MACE-MPA-0 (machine-learned potential) gives Co2Sb2Zr (space group I4/mmm, No. 139) (remark: doubtful: it relaxed to a cell whose proportions differ from the given one's by over 8%) a GH of 35.78 GPa, a Young's modulus (Voigt–Reuss–Hill average) of 98.62 GPa, a single-crystal elastic constant C11 of 159.0 GPa, a single-crystal elastic constant C12 of 120.1 GPa, a single-crystal elastic constant C13 of 116.8 GPa and a single-crystal elastic constant C33 of 193.2 GPa.

LDA (VWN) predicts that Ru3TaW (space group Cmcm, No. 63) has a density of states within about 0.2 eV of the Fermi energy of 0.734 states/eV per atom.

DFT (r2SCAN) predicts that CaFHO (space group R3m, No. 160) has an atomic volume of 13.7 Å³/atom.

rev-vdW-DF2 gives BaLaZn4 (space group P6/mmm, No. 191) a density of states within about 0.2 eV of the Fermi energy of 0.922 states/eV per atom.

DFT (r2SCAN) gives CdInSr (space group Imm2, No. 44) a cell parameter a of 5.050 Å, a lattice parameter b of 7.996 Å, a length of lattice vector c of 8.679 Å, a calculated density of 5.968 g cm⁻³, an average nearest-neighbour interatomic distance of 3.107 Å and a mean separation ⟨d⟩ between cadmium and its 10 closest neighbors of 3.347 Å.

DFT (r2SCAN) gives BiBr6InRb2 (space group R3, No. 146) a hole effective mass mh* harmonically averaged over directions of 0.233 m₀ and a highest Γ-point phonon frequency of the simulation cell of 149.3 cm^-1.

DFT-PBEsol gives Ca2GaIr2Si (space group P4mm, No. 99) an in-plane ρλ product of 19.11 10⁻¹⁶ Ω m², a ρ0λ along c of 24.15 10⁻¹⁶ Ω m², a ν_VRH of 0.228, a longitudinal sound speed in the polycrystalline material of 4.301 km s⁻¹, a transverse elastic wave velocity in the polycrystal of 2.553 km s⁻¹ and a Debye temperature derived from elastic moduli of 310.4 K.

hybrid DFT (HSE06) gives FeH2Ti2 (space group I4/mmm, No. 139) an incompressibility of 186 GPa.

r2SCAN0 predicts that 4H-Ge (-1.6% uniaxial strain along [11-20]) has a computed lowest direct bandgap of 1.396 eV.

hybrid DFT (HSE06) predicts that RbSbZn (space group P63/mmc, No. 194) has a formation energy per atom of -0.47 eV atom⁻¹.

rVV10 predicts that NiSe2 (space group P-3m1, No. 164) (+2.4% biaxial strain in the (0001) plane) has an atomic volume of 19.4 Å³/atom. Experimentally, unstrained NiSe2 (Pa-3) has a volume of 17.65 Å³/atom (diffraction).

PET-OMat-S (machine-learned potential) gives cubic antiperovskite Ca3GeO (+1.5% uniaxial strain along [001], other dimensions held) (remark: without LO-TO splitting) a highest-frequency Γ mode without LO–TO splitting of 323 cm^-1.

HSE06+D3(BJ) gives NbPtS3Se (space group P3m1) a lowest optical phonon frequency at Γ (imaginary shown as negative) of 24.53 cm^-1.

DFT-PBEsol predicts that CuIr2Nb (space group P4/mmm, No. 123) (remark: without LO-TO splitting) has a highest-frequency Γ mode without LO–TO splitting of 209 cm^-1.

PET-OMat-S+D3(BJ) (machine-learned potential) gives Li6SbAs (space group P4/mmm) a formation energy referenced to the Fm-3m phases of Li3Sb and Li3As of 12.68 meV atom⁻¹.

DFT-PBEsol gives Hg3MgTe4 (space group R3m, No. 160) (remark: doubtful) a mean κ_lat (T = 300 K) of 1.430 W/m-K, a phonon thermal conductivity along the c-axis at room temperature of 0.856 W/m-K and a direction-averaged lattice contribution to the thermal conductivity at room temperature with every element isotopically pure of 1.437 W/m-K.

rev-vdW-DF2+SOC predicts that CrGe (space group P213, No. 198) has a computed bandgap energy of 0.00 eV.

DFT-PBEsol predicts that AgF6GaIn2 (space group P-3m1, No. 164) has a GH of 5.07 GPa, a Young's modulus (Voigt–Reuss–Hill average) of 12.32 GPa, a single-crystal elastic constant C11 of 11.42 GPa, a single-crystal elastic constant C12 of 1.95 GPa and a single-crystal elastic constant C13 of -1.74 GPa.

DD-RSH-CAM gives SrPtO3 (space group P6322) a computed bandgap energy of 5.44 eV.

DFT (r2SCAN) gives Ta3MoSi2 (space group Fmm2) a formation energy per atom of -0.53 eV atom⁻¹.

PET-MAD-S 1.6 (machine-learned potential) predicts that BiLi2Te4Y (space group P2/m, No. 10) has an incompressibility of 31 GPa.

DFT (LDA) predicts that AuPd2Zn3 (space group P4/mmm, No. 123) has a density of states within about 0.2 eV of the Fermi energy of 0.259 states/eV per atom.

hybrid DFT (HSE06) gives Ba2LaO6Ta (space group R-3, No. 148) (+2.4% uniaxial strain along [1-100], other dimensions held) an average nearest-neighbour interatomic distance of 2.197 Å, a shortest Ba–neighbor distance in the first coordination shell of 2.756 Å and a distance from barium to the furthest atom in its first coordination sphere of 2.792 Å.

mBJ predicts that S6SnTiZr (space group Cm, No. 8) has a computed bandgap energy of 1.08 eV.